Calculated properties

With DFT (r2SCAN), we obtain for a (11-20)-oriented YSiO surface (R-3m) (3.8 Å thick) an ionisation energy of 3.6 eV.
Calculations on the (11-20) surface of Ru2CoNi (P-6m2) (3.9 Å film) with DFT (r2SCAN) yield a magnetization M of 1.0 μB per atom.
With DFT (LDA), we obtain for a neutral Si-on-Sn antisite in GeSi3C3Sn (C2) (32-atom cell, from the pure elements) (remark: doubtful: it includes the strain energy of another functional's geometry) a ΔE_f of -0.8 eV.
With DFT (PBEsol), we obtain for a neutral Pd vacancy (site 4 of 5) in Sc3ZrPd12 (P4/mmm) (32-atom cell) a density of states within about 0.4 eV of the Fermi energy of 0.529 states/eV per atom.
Calculations on Br substituting for C (5-fold site) in rhombohedral Al4C3 (R-3m) (1 in 27) with hybrid DFT (HSE06) yield a ΔE_sub of 6.1 eV.
With DFT (r2SCAN), we obtain for a (1 1 0)-oriented Y2ScZn surface (P4mm) (4.8 Å thick) a work function Φ of 3.1 eV.
Calculations on a niobium atom occupying a titanium lattice site in TiAl7 (C2/m) (site fraction 1/9) with DFT (PBEsol) yield a ΔE_sub of 0.2 eV.
In experiments on Fe3Ga (Fm-3m), the ordered moment is 2.5 μB (for Fe). With DFT (LDA), we obtain for D019 Fe3Ga (P6_3/mmc) a density of states within about 0.4 eV of the Fermi energy of 0.948 states/eV per atom, a spin polarization near the Fermi level of -7.65 % and a largest single-site spin moment (m_max) of 2.123 μ_B.
Calculations on a (110) surface slab of La4Sc (~8 Å thick ({100} of the parent cubic lattice)) with DFT (r2SCAN) yield a density of states within about 0.2 eV of the Fermi energy of 1.667 states/eV per atom.
With PBEsol+DMFT, we obtain for the (010) surface of Ni5Si (Cmmm) (15.3 Å film) a maximum dynamically screened moment of a d shell in the paramagnetic state of 0.242 μ_B, a largest instantaneous d-electron local moment of 1.012 μ_B and a mass enhancement m*/m of 1.781.
Calculations on a neutral sulfur-on-antimony antisite defect (site 2 of 4) in Sb4SSe3Te2 (Cm) (30-atom cell, chemical potentials of the pure elements) with DFT (LDA) (remark: doubtful: it includes the strain energy of another functional's geometry) yield a ΔE_f of 1.4 eV.
Calculations on Hf substituting for Y (8-fold site) in Y5Si3 (P63/mcm) (1 in 20) with DFT (r2SCAN) yield a ΔE_sub of 0.6 eV.
With hybrid DFT (HSE06), we obtain for an erbium atom occupying a lanthanum lattice site in rhombohedral perovskite lanthanum gallate (site fraction 1/6) a calculated highest occupied to lowest unoccupied eigenvalue gap of 5.364 eV, a total magnetic moment per cell of 3 μ_B and a largest single-site spin moment (m_max) of 2.967 μ_B.
Calculations on the (11-20) surface of BaReF6 (R-3m) (11.2 Å film) with DFT (r2SCAN) yield a magnetization M of 0.4 μB per atom.
Calculations on the (010) surface of Co2P2O7 (P21/c) (4.8 Å film) with r2SCAN+rVV10 (remark: not the ground state) yield a calculated band gap of 1.5 eV.
Calculations on GeBi2Se4 (R-3m) (with +0.8% equibiaxial strain parallel to (0001) in the ordered crystal's frame) with DFT (r2SCAN) yield a density of states within about 0.4 eV of the Fermi energy of 0.438 states/eV per atom.